| Formula | Symmetry | Case | Method | Remark | Result | experiment |
|---|---|---|---|---|---|---|
| ordered Hg0.375Zn0.625S0.375Se0.625 | P3m1 | gallium-for-mercury substitution (Ga_Hg) (next to 4 S), 1 out of 9 | r²SCAN | - | a 4.055 Å; c lattice constant 26.77 Å; average of the 4 shortest interatomic distances from the doping site 2.307 Å; relative change in volume per atom -0.254 % | - |
| rutile-type palladium difluoride | - | - | GGA-PBEsol | - | formation energy -1.02 eV per atom | formation enthalpy = -495 kJ/mol, or -1.71 eV per atom (at 298 K, by solution calorimetry) |
| WAl3 | Pmm2 | tantalum-for-tungsten substitution (Ta_W), 1 out of 8 | HSE | - | substitution energy -0.49 eV | - |
| UBiTe | P4/nmm | - | SevenNet-0 (machine-learned potential) | - | formation energy -0.44 eV per atom | - |
| WPt2 | Immm | (010) facet, 7.9 Å thick film | SevenNet-l3i5 (machine-learned potential) | - | γ_surf 2.35 J m⁻² | - |
| SrCaZn2Sn2 | P3m1 | - | GGA-PBEsol | - | density of states within about 0.2 eV of the Fermi energy 0.137 states/eV per atom; modulus of rigidity (Hill average) 33.53 GPa; Hill Young's modulus E_H 80.48 GPa; C11 109.6 GPa; C12 33.35 GPa; C13 30.75 GPa | - |
| BaCu2Se2 | Pnma | - | HSE | - | calculated smallest valence-to-conduction band gap at the same k-point 1.730 eV | band gap = 1.8 eV (powder, 295 K, diffuse reflectance) |
| Cu3AsS4 | I-42m | Sn substituting for S, 1 in 16 | optPBE-vdW | - | density of states within about 0.4 eV of the Fermi energy 0.299 states/eV per atom | - |
| TlCrVI6 | P312 | (11-20) facet, 7.1 Å thick film | GGA-PBEsol | - | electron affinity 5.00 eV | - |
| HfRhSn | P-62c | neutral tin-on-rhodium antisite (Sn_Rh) (9-fold site), supercell size: 36 atoms, reference: pure elements | HSE | doubtful: it includes the strain energy of another functional's geometry | defect formation energy 5.05 eV | - |
| SrPS4 | P-1 | - | HSE | - | calculated bandgap energy 3.36 eV | - |
| α-niobium subcarbide | Pnma | - | SCAN+rVV10 | - | density of states within about 0.4 eV of the Fermi energy 0.374 states/eV per atom | - |
| antifluorite lithia | - | - | CAM-B3LYP | - | calculated largest energy gap near the Fermi level 10.05 eV; calculated HOMO-LUMO gap 10.05 eV | band gap = 8.0 eV |
| HfZrSn | Pnma | (001) facet, 13.6 Å thick film | GAM | - | vacuum work function 3.13 eV | - |
| BaMgPt2Al | I-4m2 | Pd substituting for Pt, 1 in 10 | r2SCAN+rVV10 | doubtful: it includes the strain energy of another functional's geometry | substitution energy 0.64 eV | - |
| AgCNS | C2/c | - | HSE | - | calculated largest energy gap near the Fermi level 3.518 eV; calculated HOMO-LUMO gap 3.518 eV | AgCNS (C2/c): band gap = 3.4 eV (powder, nanostructure, diffuse reflectance) |
| MoSSe | Pnnm | - | HSE06+D3(BJ) | - | calculated largest energy gap near the Fermi level 1.394 eV; calculated HOMO-LUMO gap 1.394 eV | MoSSe (Janus 1H monolayer, P3m1): optical gap = 1.75 eV (monolayer, 77 K, photoluminescence) |
| Sr2Pd4InAs3 | C222 | cadmium-for-palladium substitution (Cd_Pd) (site 1 of 3), 1 out of 12 | GGA-PBEsol | - | substitution energy 0.66 eV | - |
| InCuBi | F-43m | - | BEEF-vdW | doubtful | density of states within about 0.4 eV of the Fermi energy 0.534 states/eV per atom | - |
| Al8As3Sb5 | Pm | Bi substituting for Sb (site 2 of 4), 1 in 20 | MS2 | doubtful: it includes the strain energy of another functional's geometry | substitution energy 0.65 eV | - |
| Nb2Fe3Co | R-3m | Ga substituting for Co, 1 in 4 | r2SCAN+rVV10 | - | substitution energy -0.54 eV | - |
| InBiO4 | Cmmm | - | LDA+SOC | - | calculated largest energy gap near the Fermi level 0.966 eV | - |
| CsAuTe2Se | C2/c | (001) facet, 11.4 Å thick film | LDA | - | IP 4.86 eV | - |
| CuZn2WO6 | P1 | neutral oxygen vacancy (V_O) (site 1 of 6), 30-atom supercell | GGA-PBEsol | - | calculated largest energy gap near the Fermi level 0.604 eV; calculated HOMO-LUMO gap 0.000 eV | - |
| Mn2CuCoSe4 | P-42m | - | MACE-MPA-0 (machine-learned potential) | - | formation energy -0.32 eV per atom | - |
| Ba2CaLaTe4 | P2/m | - | HSE | - | density of states within about 0.4 eV of the Fermi energy 0.279 states/eV per atom; modulus of rigidity (Hill average) 21.90 GPa; Hill Young's modulus E_H 55.29 GPa; Poisson's ratio from the Hill-averaged bulk and shear moduli 0.263; isotropic aggregate V_P 3.580 km/s; polycrystalline shear wave velocity 2.031 km/s | - |
| SrCaHgP2 | Cmc21 | (010) facet, 8.3 Å thick film | GGA-PBEsol | - | IP 2.62 eV | - |
| Sc2InN3 | I4/mmm | - | GW (G0W0@HSE06) | - | calculated bandgap energy 1.59 eV | - |
| Sr5Tl3 | Fmmm | Cd substituting for Tl (10-fold site), 1 in 12 | r²SCAN | - | substitution energy 0.48 eV | - |
| Bi2S3 (bismuth trisulfide) | R-3c | (0001) facet, 12.4 Å thick film | r²SCAN | - | IP 4.94 eV | - |
| Ba3NiSb2O9 | P-3m1 | neutral Cu interstitial, 30-atom cell, from the pure elements | WC | doubtful: it includes the strain energy of another functional's geometry | defect formation energy 2.96 eV | - |
| Sr2PtZn3Ga4 | P-4m2 | neutral Zn vacancy (4-fold site), 30-atom cell, from the pure elements | r²SCAN | - | defect formation energy 0.67 eV | - |